Computed values

V3MnAg2S8 (R3m) / r²SCAN+rVV10 / maximum local moment m_max 3.45 μB / saturation magnetization 0.36 T / absolute DOS spin polarization at EF 97 % / energetic preference for ferromagnetism over the lowest-lying alternative ordering 30 meV per magnetic atom
AlMn2C (P6_3/mmc) / DFT-PBEsol / maximum local moment m_max 1.44 μB / saturation magnetization 0.84 T / absolute DOS spin polarization at EF 31 % / energetic preference for ferromagnetism over the lowest-lying alternative ordering 20 meV per magnetic atom
VY2Te5 (C2/m) / r²SCAN+rVV10 (remark: the magnetic order is undecided) / maximum local moment m_max 1.84 μB / saturation magnetization 0.00 T / absolute DOS spin polarization at EF 0.00 % / energetic preference for ferromagnetism over the lowest-lying alternative ordering -2 meV per magnetic atom
iron(III) tantalate (FeTaO4) (C2/m) / r²SCAN+U+rVV10 / maximum local moment m_max 3.91 μB / saturation magnetization 0.00 T / energetic preference for ferromagnetism over the lowest-lying alternative ordering -81 meV per magnetic atom; vs experiment: FeTaO4 (P42/mnm): ordered moment 2.96 μB (for Fe, 77 K)
RhFeYGe2 (P4/nmm) / DFT-r2SCAN / maximum local moment m_max 2.84 μB / saturation magnetization 0.37 T / absolute DOS spin polarization at EF 21 % / energetic preference for ferromagnetism over the lowest-lying alternative ordering 9 meV per magnetic atom
Al7Cr4Nb (P4/mmm) / DFT-r2SCAN / maximum local moment m_max 3.10 μB / saturation magnetization 0.00 T / absolute DOS spin polarization at EF 0.00 % / energetic preference for ferromagnetism over the lowest-lying alternative ordering -168 meV per magnetic atom
IrSnNa2O6 (P2_1/c) / DFT-r2SCAN / maximum local moment m_max 1.10 μB / saturation magnetization 0.00 T / energetic preference for ferromagnetism over the lowest-lying alternative ordering -50 meV per magnetic atom
TaZr2Co2N5 (Cm) / r²SCAN+rVV10 / maximum local moment m_max 1.94 μB / saturation magnetization 0.00 T / energetic preference for ferromagnetism over the lowest-lying alternative ordering -48 meV per magnetic atom
MoN9 (Pm-3m) / DFT-PBEsol / maximum local moment m_max 0.45 μB / saturation magnetization 0.00 T / absolute DOS spin polarization at EF 0.00 % / energetic preference for ferromagnetism over the lowest-lying alternative ordering -30 meV per magnetic atom
VMn2O4 (Cm) / r²SCAN+U / maximum local moment m_max 4.13 μB / saturation magnetization 0.00 T / energetic preference for ferromagnetism over the lowest-lying alternative ordering -21.2 meV per magnetic atom
PdRuFe2P4 (Pm) / r²SCAN+rVV10 / maximum local moment m_max 0.46 μB / saturation magnetization 0.00 T / absolute DOS spin polarization at EF 0.00 % / energetic preference for ferromagnetism over the lowest-lying alternative ordering -54 meV per magnetic atom
Hf2NiO5 (P2_1/c) / r²SCAN+U / maximum local moment m_max 1.64 μB / saturation magnetization 0.00 T / energetic preference for ferromagnetism over the lowest-lying alternative ordering -64 meV per magnetic atom
MnSi2Bi (Cmcm) / r²SCAN+rVV10 / maximum local moment m_max 3.03 μB / saturation magnetization 0.00 T / absolute DOS spin polarization at EF 0.00 % / energetic preference for ferromagnetism over the lowest-lying alternative ordering -133 meV per magnetic atom
Cr2SnO5 (C2/c) / r²SCAN+U+rVV10 / maximum local moment m_max 2.39 μB / saturation magnetization 0.00 T / energetic preference for ferromagnetism over the lowest-lying alternative ordering -56 meV per magnetic atom
Mn3Br8 (C2/c) / r²SCAN+U+rVV10 / maximum local moment m_max 4.40 μB / saturation magnetization 0.50 T / absolute DOS spin polarization at EF 100 % / energetic preference for ferromagnetism over the lowest-lying alternative ordering 6 meV per magnetic atom
Hf2NiO6 (P-1) / r²SCAN+U / maximum local moment m_max 1.12 μB / saturation magnetization 0.00 T / energetic preference for ferromagnetism over the lowest-lying alternative ordering -28 meV per magnetic atom
platinum(III) oxide (Pt2O3) (P-1) / DFT-r2SCAN (remark: the magnetic order is undecided) / maximum local moment m_max 0.35 μB / saturation magnetization 0.03 T / absolute DOS spin polarization at EF 27 % / energetic preference for ferromagnetism over the lowest-lying alternative ordering -1 meV per magnetic atom
NiBa2SbO6 (R-3m) / DFT-r2SCAN / maximum local moment m_max 1.67 μB / saturation magnetization 0.00 T / energetic preference for ferromagnetism over the lowest-lying alternative ordering -14.7 meV per magnetic atom
AuMnTiP (Amm2) / r²SCAN+rVV10 / maximum local moment m_max 3.73 μB / saturation magnetization 0.00 T / absolute DOS spin polarization at EF 0.00 % / energetic preference for ferromagnetism over the lowest-lying alternative ordering -10 meV per magnetic atom
MoMn2F7 (C222_1) / DFT-HSE06 / maximum local moment m_max 4.27 μB / saturation magnetization 0.00 T / energetic preference for ferromagnetism over the lowest-lying alternative ordering -24 meV per magnetic atom
Cr2BaS5 (Fd-3m) / DFT-r2SCAN / maximum local moment m_max 1.93 μB / saturation magnetization 0.23 T / absolute DOS spin polarization at EF 100 % / energetic preference for ferromagnetism over the lowest-lying alternative ordering 9 meV per magnetic atom
chromium vanadate (CrVO4) (Cc) / r²SCANh / maximum local moment m_max 2.36 μB / saturation magnetization 0.58 T / energetic preference for ferromagnetism over the lowest-lying alternative ordering 2 meV per magnetic atom; vs experiment: CrVO4 (CrVO4 type, Cmcm): ordered moment 2.1 μB (for Cr, neutron diffraction)
NiMgO2 (R-3m) / r²SCAN+U / maximum local moment m_max 1.69 μB / saturation magnetization 0.00 T / energetic preference for ferromagnetism over the lowest-lying alternative ordering -3 meV per magnetic atom
NbCoPd4 (Amm2) / DFT-PBEsol / maximum local moment m_max 1.26 μB / saturation magnetization 0.00 T / absolute DOS spin polarization at EF 0.00 % / energetic preference for ferromagnetism over the lowest-lying alternative ordering -21 meV per magnetic atom
VCrCo2Si2 (P21/m) / DFT-PBEsol / maximum local moment m_max 1.50 μB / saturation magnetization 0.00 T / absolute DOS spin polarization at EF 0.00 % / energetic preference for ferromagnetism over the lowest-lying alternative ordering -15 meV per magnetic atom
ScCoCuF7 (P2_1/c) / r²SCAN+U / maximum local moment m_max 2.64 μB / saturation magnetization 0.00 T / energetic preference for ferromagnetism over the lowest-lying alternative ordering -18 meV per magnetic atom
FeCsO2 (P2_12_12_1) / r²SCAN+U / maximum local moment m_max 3.67 μB / saturation magnetization 0.00 T / energetic preference for ferromagnetism over the lowest-lying alternative ordering -349 meV per magnetic atom; vs experiment: FeCsO2 (Pbca): ordered moment 3.9 μB (for Fe, neutron powder diffraction)
NaFeO2 (P3121) / DFT-HSE06 / maximum local moment m_max 3.70 μB / saturation magnetization 0.00 T / energetic preference for ferromagnetism over the lowest-lying alternative ordering -328 meV per magnetic atom; vs experiment: NaFeO2 (R-3m): saturation moment per atom 1.25 μB (in a saturating field, pulsed-field magnetization to 25 T); NaFeO2 (β, Pna21): ordered moment 4.2 μB (for Fe, 290 K)
GaFeBaO4 (Cmc2_1) / DFT-r2SCAN / maximum local moment m_max 3.51 μB / saturation magnetization 0.00 T / energetic preference for ferromagnetism over the lowest-lying alternative ordering -344 meV per magnetic atom
HoMnFeGeC (C2/m) / DFT-r2SCAN (remark: 4f moments left out) / maximum local moment m_max 2.49 μB / saturation magnetization 0.00 T / absolute DOS spin polarization at EF 0.00 % / energetic preference for ferromagnetism over the lowest-lying alternative ordering -108 meV per magnetic atom
MnNb3 (Pm-3n) / DFT-PBEsol (remark: the magnetic order is undecided) / maximum local moment m_max 1.01 μB / saturation magnetization 0.00 T / absolute DOS spin polarization at EF 0.00 % / energetic preference for ferromagnetism over the lowest-lying alternative ordering -3 meV per magnetic atom
Ca5P3 (C2/m) / r²SCAN+rVV10 (remark: the magnetic order is undecided) / maximum local moment m_max 0.06 μB / saturation magnetization 0.06 T / absolute DOS spin polarization at EF 14 %